Calculations on a neutral Rh vacancy in Li2RhGa (F-43m) (32-atom cell) with PBEsol yield a density of states within about 0.4 eV of the Fermi level of 0.347 states/eV per atom.
Calculations on Ga-site Sn (next to 1 As and 3 Sb) in ordered GaAs₀.₅Sb₀.₅ (Pmn2₁, orthorhombic) (1/16 substitution) with PET-OMat-S+D3(BJ) (machine-learned potential) yield a substitution energy of 0.7 eV.
With r2SCAN+rVV10, we obtain for the VN (110) surface (I4₁md, tetragonal) (6.6 Å thick film) an ionization energy of 3.3 eV.
Calculations on a neutral Mn vacancy (site 1 of 4) in Ti₃Mn₈Al (P3m1, trigonal) (calculated in a cell of 36 atoms) with r2SCAN (remark: doubtful: the cells may be in different spin or electronic states, so their differences needn't come from the stated change) yield a density of states within about 0.4 eV of the Fermi level of 0.878 states/eV per atom and a net spin moment of the cell of 13.29 μB.
Calculations on a neutral B interstitial defect in La₂Zn₄Ga₃Sn (P4̄m2, tetragonal) (30-atom supercell, referenced to the pure elements) with LDA (remark: doubtful: it includes the strain energy of another functional's geometry) yield a defect formation energy of 2.6 eV.
Calculations on a slab model of the (112̄0) surface of MgSc₂Au₄In (around 12 Å thick, {110} surface in the parent cubic setting, substitutional Sn on the outermost In sites) with HSEsol yield a calculated band gap of 0.0 eV.
Calculations on a neutral Ru vacancy (next to 3 Mo, 3 Ni and 6 Ru) in MoRu₃Ni₄ (Cm, monoclinic) (calculated in a cell of 24 atoms) with HISS yield a density of states within about 0.4 eV of the Fermi level of 0.680 states/eV per atom.
With PBEsol, we obtain for a (001) film of ScTi3 (about 9 Å thick ({0001} on the underlying hexagonal axes), with Sn for the outermost Sc) a density of states within about 0.2 eV of the Fermi level of 1.228 states/eV per atom, a spin polarisation near the Fermi level of 1.09 % and a largest spin moment on one atom of 0.046 μB.
Calculations on a neutral Cr-on-P antisite in LaCrP₂O₈ (P3̄, trigonal) (calculated in a cell of 36 atoms) with HSE06 yield a calculated gap between filled and empty levels of 2.437 eV, a net spin moment of the cell of 10 μB and a largest spin moment on one atom of 2.848 μB.
Calculations on ScNbC₂ (P6₃/mmc, hexagonal) with PBEsol+DMFT yield a calculated band gap of 0.0 eV.
With PBEsol, we obtain for C-site Si (next to 4 Ta and 2 W) in Ta₂W₃TiC₆ (P4mm, tetragonal) (1/24 substitution) a substitution energy of 3.8 eV.
With PBEsol, we obtain for Zr substituting for Hf (next to 1 C and 4 N) in Hf8C3N4 (C2/m) (1 in 16) a density of states within about 0.4 eV of the Fermi level of 0.240 states/eV per atom.
Calculations on the V₃Cr₅ (110) surface (P4/mmm, tetragonal) (8.1 Å thick film) with HSE06 yield a density of states within about 0.2 eV of the Fermi level of 0.622 states/eV per atom.
Calculations on a neutral Si vacancy in Ge2Si (I41/amd) (30-atom cell, Ge-rich) with r2SCAN yield a defect formation energy of 3.2 eV.
With HSE06, we obtain for Sc₃MnN (R3̄c, rhombohedral) a calculated band gap of 0.0 eV.
Calculations on CrMn2Si (Fm-3m) with HISS (remark: doubtful) yield a calculated band gap of 0.4 eV.
With r2SCAN+rVV10, we obtain for a neutral Ta-on-Nb antisite in TaNbSi₃C₅ (P3m1, trigonal) (40-atom supercell, referenced to the pure elements) a defect formation energy of -0.2 eV.
Calculations on SrMg₅S₆ (C2/m, monoclinic) with PET-OMAD-S (machine-learned potential) yield a bulk modulus of 68 GPa.
With HSE06, we obtain for a neutral O interstitial defect in Ta₄VN₅ (P6̄m2, hexagonal) (40-atom supercell, referenced to the pure elements) (remark: doubtful: it includes the strain energy of another functional's geometry) a defect formation energy of 5.0 eV.
Calculations on Ca₂HfO₄ (Pbam, orthorhombic) with GW (G0W0 from r2SCAN) yield a calculated smallest direct gap of 5.823 eV.
With r2SCAN, we obtain for a neutral vanadium-on-Ti antisite in Ti₂VC (P6₃/mmc, hexagonal) (32-atom supercell, referenced to the pure elements) (remark: doubtful: the cells may differ in a second way, such as a distortion that only some of them made, so their differences needn't come from the stated change) a defect formation energy of 0.0 eV.
With r2SCAN, we obtain for O-site F (next to 1 Cu and 1 Mo) in CuMoO₄-III (1/16 substitution) (remark: not the ground state) a lattice constant a of 4.672 Å, a lattice constant b of 4.875 Å, a lattice constant c of 5.830 Å, a mean distance from the doped site to its 2 nearest neighbours of 2.024 Å and a change in volume per atom of -1.102 %.
With PBEsol, we obtain for Al3As2Sb (P63mc) a transverse speed of sound in a polycrystal of 2.940 km/s and an elastic Debye temperature of 334.0 K.
With r2SCAN, we obtain for a slab model of the (100) surface of Au₂Cu₈Si (~13 Å thick, indexed on the ordered crystal's axes, outermost Au replaced by Li) a work function of 3.0 eV.
With HSE06, we obtain for the Co₄NiAl₅ (110) surface (P4/mmm, tetragonal) (4.0 Å thick film) a density of states within about 0.2 eV of the Fermi level of 0.406 states/eV per atom.
With PET-MAD-S 1.6 (machine-learned potential), we obtain for Li2ZnSi (P63/mmc) a volume of 16 Å³/atom. In the lab, Li2ZnSi (P-3m1) shows a volume of 16.06 Å³/atom (diffraction).
With MACE-MPA-0 (machine-learned potential), we obtain for Ag-site As in alpha′-Ag₃In (Pm3̄m, cubic) (1/24 substitution) a substitution energy of 0.6 eV.
Calculations on In-site Hg in In₂S₂Se (C2/c, monoclinic) (1/12 substitution) with r2SCAN (remark: doubtful: the cells may differ in a second way, such as a distortion that only some of them made, so their differences needn't come from the stated change) yield a mean distance from the doped site to its 6 nearest neighbours of 2.979 Å.
Calculations on a neutral Sr vacancy in SrIn₅ (P6/mmm, hexagonal) (calculated in a cell of 36 atoms) with PBEsol (remark: doubtful) yield a density of states within about 0.4 eV of the Fermi level of 0.506 states/eV per atom.
Calculations on the (001) surface of TmS (Fm-3m) (5.5 Å film) with r2SCAN yield a work function of 1.9 eV.
With r2SCAN, we obtain for a neutral Ca vacancy (site 2 of 2) in CaF₂ (P6̄2m, hexagonal) (F-rich limit, 27-atom supercell) (remark: doubtful: the cells may differ in a second way, such as a distortion that only some of them made, so their differences needn't come from the stated change) a defect formation energy of 1.1 eV.
Calculations on the LaScP (100) surface (I4/mmm, tetragonal) (4.2 Å thick film) with PBEsol yield a work function of 2.9 eV.